Calculated properties

Task: estimate the DFT-LDA result for SnTl2Te5 (space group Fmmm, #69).
Answer: computed E_gap (HOMO-LUMO) 0.000 eV

Task: estimate the PET-OMAD-S (machine-learned potential) result for Zn6TeS5 (space group P31m, #157).
Answer: S-wave velocity of the polycrystalline material 2.608 km/s and Θ_D (elastic) 317.1 K

Task: estimate the HSE result for Pd2YSi2 (space group I4/mmm, #139).
Answer: N(E) within ~0.4 eV of E_F 0.379 states/eV per atom

Task: estimate the r²SCAN+D3(BJ) result for Ti6NO2 (space group P-31m, #162).
Answer: E_f -1.84 eV/atom

Q: What does GGA-PBEsol give for Pd2SrP4 (space group I4/mmm, #139)?
A: The single-crystal elastic constant C33 is 153.6 GPa, the single-crystal elastic constant C44 is 27.80 GPa, the VRH Poisson's ratio is 0.348, the longitudinal acoustic velocity (polycrystalline average) is 5.363 km/s, the S-wave velocity of the polycrystalline material is 2.586 km/s and the Θ_D (elastic) is 324.6 K.

Task: estimate the PET-MAD-S 1.6 (machine-learned potential) result for La8SiGeP4Se2 (space group P-1, #2).
Answer: volume per atom 28.5 Å³/atom

Task: estimate the r²SCAN+SOC result for Ga4YLa3 (space group P4/mmm, #123).
Answer: N(E) within ~0.4 eV of E_F 0.546 states/eV per atom

Q: What does HSE give for Al4Co2Ru3Nb (space group P4mm, #99) (remark: doubtful: it includes the strain energy of another functional's geometry)?
A: The E_f is -0.59 eV/atom.

Task: estimate the GGA-PBEsol result for Al4Cu2NiRu (space group Amm2, #38).
Answer: N(E) within ~0.4 eV of E_F 0.319 states/eV per atom

Task: estimate the EAM (force field) result for CuPt2Ti (space group P4/mmm, #123) (remark: without LO-TO splitting).
Answer: ω_max(Γ) 261 1/cm

Q: What does OFR2 give for a neutral Nb vacancy (8-fold site) in Nb8V (space group I4/mmm) (27-atom cell)?
A: The N(E) within ~0.4 eV of E_F is 1.367 states/eV per atom.

Q: What does DFT-LDA give for PdMoSe4 (space group P21/c, #14)?
A: The N(E) within ~0.4 eV of E_F is 0.600 states/eV per atom.

Q: What does HSE give for GaAlBP3 (space group P3m1)?
A: The computed largest energy gap near the Fermi level is 1.636 eV and the computed E_gap (HOMO-LUMO) is 1.636 eV.

Q: What does r²SCAN give for Pd2Sc2Ge3 (010) (space group Cmcm, #63) (8.8 Å slab)?
A: The computed band gap is 0.00 eV.

Q: What does MACE-MPA-0 (machine-learned potential) give for Zr2Ti3C2N3 (100) (space group C2/m, #12) (9.0 Å slab)?
A: The E_surf is 3.36 J/m2.

Task: estimate the PET-OMat-S (machine-learned potential) result for Sc4GaC2Bi (space group P-6m2).
Answer: volume per atom 18.3 Å³/atom

Task: estimate the HSE06+D3(BJ) result for a Ge-on-P substitution (GeP) in MgP2H10O10 (space group P-1, #2) (1 out of 4).
Answer: computed largest energy gap near the Fermi level 4.514 eV, computed E_gap (HOMO-LUMO) 1.802 eV, net spin magnetic moment per cell 1 μ_B and maximum site-projected spin moment 0.104 μ_B

Task: estimate the HISS result for Rh2Ca2Sb (010) (space group C2/c, #15) (11.3 Å slab) (remark: doubtful: it includes the strain energy of another functional's geometry).
Answer: E_surf 1.14 J/m2

Task: estimate the DFT-LDA result for a neutral Pt vacancy (VPt) (site 3 of 3) in Pt3SnSSe7 (space group P3m1, #156) (supercell of 48 atoms).
Answer: N(E) within ~0.4 eV of E_F 0.308 states/eV per atom

Task: estimate the GGA-PBEsol result for InAgSeTe (010) (space group Cc, #9) (4.4 Å slab).
Answer: CBM depth below vacuum 3.97 eV

Q: What does HSE give for a vanadium-on-Si substitution in zinc-blende SiGe (1 out of 27) (remark: doubtful)?
A: The net spin magnetic moment per cell is 3 μ_B and the maximum site-projected spin moment is 2.184 μ_B.

Task: estimate the HSEsol result for a sheet of WMoS2Se2 (space group C2/m) (3 layers).
Answer: computed minimum direct band gap 2.081 eV
Experiment gives WMoS2Se2 (alloy, P63/mmc) an optical gap of 1.74 eV (nanostructure, UV-Vis absorbance).

Task: estimate the mBJ result for Ga substituting for Zn (4-fold site) in Zn2TiO4 (space group Imma) (1 in 8).
Answer: maximum site-projected spin moment 0.336 μ_B

Q: What does GGA-PBEsol give for HgPb2F6 (100) (space group Immm, #71) (8.2 Å slab)?
A: The CBM depth below vacuum is 3.56 eV.

Q: What does MACE-MPA-0 (machine-learned potential) give for Pt5PdCu4 (space group P4/mmm) (remark: without LO-TO splitting)?
A: The ω_max(Γ) is 199 1/cm.

Task: estimate the MS0 result for Ga4Ag3PdBa2 (space group P-4m2, #115).
Answer: computed band gap 0.00 eV

Task: estimate the AM05 result for the (001) surface of CaMgIn (space group Pnma) (13.1 Å film).
Answer: N(E) within ~0.2 eV of E_F 0.715 states/eV per atom

Task: estimate the rVV10 result for a two-dimensional crystal of MoZnF6 (space group C2/m, #12) (2 layers thick).
Answer: CBM depth below vacuum 6.19 eV

Q: What does GGA-PBEsol give for Y3Si2 (space group P4/mbm, #127)?
A: The bulk modulus B is 81 GPa.

Q: What does r²SCAN give for the neutral H interstitial (H_i) in Co3Rh3MoTa (space group P-6m2, #187) (supercell of 24 atoms)?
A: The spin polarisation in the vicinity of the Fermi level is -22.27 %, the net spin magnetic moment per cell is 9.87 μ_B and the maximum site-projected spin moment is 1.381 μ_B.

Q: What does GGA-PBEsol give for the (11-20) surface of HfMoN2 (space group P-6m2) (4.4 Å film)?
A: The N(E) within ~0.2 eV of E_F is 0.670 states/eV per atom.

Task: estimate the HSE06@PBE result for wurtzite boron phosphide (10-10) (16.5 Å slab).
Answer: computed minimum direct band gap 2.184 eV
In the lab, BP (F-43m) shows a smallest direct gap of 4.25 eV (film, photo- and electroreflectance).